Calculated properties

TiPtSi (space group Pnma), Nb substituting for Ti, 1 in 8 / r²SCAN / lattice constant a: 6.364 Å / lattice parameter b: 3.794 Å / unit-cell parameter c: 7.352 Å / average of the 15 shortest interatomic distances from the doping site: 2.957 Å / relative change in volume per atom: 0.301 %
ZnSnAsSb (space group I212121) / r²SCAN / lattice constant a: 6.077 Å / lattice parameter b: 6.091 Å / unit-cell parameter c: 12.27 Å
wolframite-type MgMoO4 (space group P2/c), Ca substituting for Mg, 1 in 4 / r²SCAN / lattice constant a: 4.791 Å / lattice parameter b: 5.746 Å / unit-cell parameter c: 4.963 Å / average of the 6 shortest interatomic distances from the doping site: 2.276 Å / relative change in volume per atom: 4.830 %
SbSe2 (space group C2/m), Bi substituting for Sb, 1 in 12 / r2SCAN+D3(BJ) / lattice constant a: 11.29 Å / lattice parameter b: 4.031 Å / unit-cell parameter c: 7.944 Å / average of the 5 shortest interatomic distances from the doping site: 2.888 Å / relative change in volume per atom: 0.306 %
InTiSc2O (space group P4/mmm, tetragonal), W(Ti) defect, 1-in-6 replacement / r²SCAN / lattice constant a: 4.524 Å / unit-cell parameter c: 4.085 Å / average of the 2 shortest interatomic distances from the doping site: 2.145 Å / relative change in volume per atom: -0.022 %
Au2Nb (space group P6/mmm, hexagonal), Zr(Au) defect, Zr doping level: 8.33% / r²SCAN / lattice constant a: 4.704 Å / unit-cell parameter c: 2.759 Å / average of the 11 shortest interatomic distances from the doping site: 2.933 Å / relative change in volume per atom: 2.496 %
USbBi (space group P4/nmm), Ag substituting for Bi, 1 in 8 / GGA-PBEsol / lattice constant a: 4.325 Å / unit-cell parameter c: 8.593 Å / average of the 12 shortest interatomic distances from the doping site: 3.345 Å / relative change in volume per atom: -1.764 %
NbLa3O7 (space group C222_1, orthorhombic), Hf(Nb) defect, 1-in-4 replacement / r²SCAN / lattice constant a: 7.751 Å / lattice parameter b: 11.08 Å / unit-cell parameter c: 7.850 Å / average of the 6 shortest interatomic distances from the doping site: 2.098 Å / relative change in volume per atom: 0.318 %
Co2Sc5As (space group Fmmm, orthorhombic) / r²SCAN / lattice constant a: 9.402 Å / lattice parameter b: 9.402 Å / unit-cell parameter c: 13.45 Å
IrTiGe (space group P-62c, hexagonal) / r²SCAN / lattice constant a: 6.858 Å / unit-cell parameter c: 6.826 Å
Sn3NiAg2La3 (space group P-62m, hexagonal) / r²SCAN / lattice constant a: 7.840 Å / unit-cell parameter c: 4.203 Å / crystal density: 7.773 g/cm^3 / average distance from each atom to its closest neighbor: 2.954 Å / average distance from Sn to its 12 nearest neighbors: 3.246 Å
BeCd2O3 (space group Cmc21) / HSE / lattice constant a: 10.05 Å / lattice parameter b: 5.755 Å / unit-cell parameter c: 5.001 Å
NbCuK2S4 (space group Fddd, orthorhombic) / r²SCAN / lattice constant a: 5.544 Å / lattice parameter b: 13.19 Å / unit-cell parameter c: 23.22 Å / crystal density: 2.838 g/cm^3 / average distance from each atom to its closest neighbor: 2.570 Å / shortest interatomic distance d_min: 2.288 Å; vs experiment: a = 5.585, b = 13.132, c = 23.126 Å (diffraction, on the paper's own axes)
GaZnNO (space group Pmc2_1, orthorhombic) / GGA-PBEsol / lattice constant a: 3.203 Å / lattice parameter b: 5.586 Å / unit-cell parameter c: 5.209 Å / crystal density: 5.883 g/cm^3 / average distance from each atom to its closest neighbor: 1.919 Å / average distance from O to its 4 nearest neighbors: 2.004 Å
In5PdZr (space group P4/mmm, tetragonal), Pt(Pd) defect, 1-in-4 replacement / r²SCAN / lattice constant a: 4.630 Å / unit-cell parameter c: 7.236 Å / average of the 8 shortest interatomic distances from the doping site: 2.776 Å / relative change in volume per atom: -0.021 %
fluorite-type Ga2Pt / r²SCAN / lattice constant a: 5.932 Å / crystal density: 10.65 g/cm^3 / average distance from each atom to its closest neighbor: 2.569 Å / average distance from Ga to its 4 nearest neighbors: 2.569 Å; vs experiment: a = 5.92 Å (fluorite, 298 K)
Ti2ZnSb3 (space group P-4m2), Au substituting for Zn, 1 in 4 / r²SCAN / lattice constant a: 3.841 Å / unit-cell parameter c: 8.285 Å / average of the 8 shortest interatomic distances from the doping site: 2.851 Å / relative change in volume per atom: 0.863 %
Zr2B (space group R3m) / r²SCAN / lattice constant a: 3.209 Å / unit-cell parameter c: 34.51 Å
NiAs-type TiSe / r²SCAN / lattice constant a: 3.428 Å / unit-cell parameter c: 6.743 Å / crystal density: 6.139 g/cm^3 / average distance from each atom to its closest neighbor: 2.600 Å / shortest interatomic distance d_min: 2.600 Å; vs experiment: a = 3.56, c = 6.22 Å (NiAs type (B8))
CsClF6 (space group R-3m, rhombohedral) / r²SCAN / lattice constant a: 5.684 Å / unit-cell parameter c: 15.05 Å
YRu4Sn6 (space group I-42m), Si substituting for Sn (site 1 of 2), 1 in 18 / r²SCAN / lattice constant a: 6.800 Å / unit-cell parameter c: 9.850 Å / average of the 4 shortest interatomic distances from the doping site: 2.498 Å / relative change in volume per atom: -1.429 %
ilmenite-type NbLiO3, Na(Nb) defect, 1-in-8 replacement / r²SCAN / lattice constant a: 5.239 Å / unit-cell parameter c: 14.29 Å / average of the 6 shortest interatomic distances from the doping site: 2.358 Å / relative change in volume per atom: 1.587 %
PdCo4Hf5 (space group P4/mmm, tetragonal) / r²SCAN / lattice constant a: 3.179 Å / unit-cell parameter c: 16.21 Å / crystal density: 12.51 g/cm^3 / average distance from each atom to its closest neighbor: 2.756 Å / shortest interatomic distance d_min: 2.739 Å
RuLaGe3 (space group I4mm, tetragonal) / r²SCAN / lattice constant a: 4.434 Å / unit-cell parameter c: 10.15 Å
AlB2-type MgB2 (space group P6/mmm, hexagonal), Ta(Mg) defect, 1-in-18 replacement / r²SCAN / lattice constant a: 3.068 Å / unit-cell parameter c: 3.493 Å / average of the 12 shortest interatomic distances from the doping site: 2.446 Å / relative change in volume per atom: -0.557 %
TaCuSrS4 (space group P2_1/m, monoclinic) / r²SCAN / lattice constant a: 5.667 Å / lattice parameter b: 8.628 Å / unit-cell parameter c: 7.641 Å / crystal density: 4.144 g/cm^3 / average distance from each atom to its closest neighbor: 2.380 Å / lattice angle β of the conventional cell: 99.02 °
Fe3Pt2Ni5 (space group P2/m) / GGA-PBEsol / lattice constant a: 6.214 Å / lattice parameter b: 2.584 Å / unit-cell parameter c: 7.601 Å / crystal density: 12.03 g/cm^3 / average distance from each atom to its closest neighbor: 2.477 Å / lattice angle β of the conventional cell: 105.7 °
Sc2S3 (space group R-3, rhombohedral), Zr(Sc) defect (site 1 of 3), 1-in-12 replacement / HSE / lattice constant a: 6.427 Å / unit-cell parameter c: 18.22 Å / average of the 6 shortest interatomic distances from the doping site: 2.591 Å / relative change in volume per atom: -0.169 %
V4MgO10 (space group Amm2, orthorhombic), Cr(V) defect (8-fold site), Cr doping level: 25% / r²SCAN / lattice constant a: 11.09 Å / lattice parameter b: 3.598 Å / unit-cell parameter c: 10.07 Å / d_avg (doped site to nearest atom): 1.545 Å / relative change in volume per atom: -0.505 %
Al3GaCu4Y2 (space group C222, orthorhombic), Ge(Al) defect (4-fold site), 1-in-9 replacement / r²SCAN / lattice constant a: 5.791 Å / lattice parameter b: 5.838 Å / unit-cell parameter c: 10.05 Å / average of the 4 shortest interatomic distances from the doping site: 2.435 Å / relative change in volume per atom: -0.159 %
Mo5Se9Te (space group Cm, monoclinic) / r2SCAN+D3(BJ) / lattice constant a: 13.29 Å / lattice parameter b: 3.329 Å / unit-cell parameter c: 14.98 Å / crystal density: 6.940 g/cm^3 / average distance from each atom to its closest neighbor: 2.536 Å / lattice angle β of the conventional cell: 107.9 °
MgAl2O4 (space group I41/amd), Cr substituting for Mg, 1 in 4 / r²SCAN / lattice constant a: 5.712 Å / unit-cell parameter c: 8.172 Å / average of the 4 shortest interatomic distances from the doping site: 1.998 Å / relative change in volume per atom: 1.157 %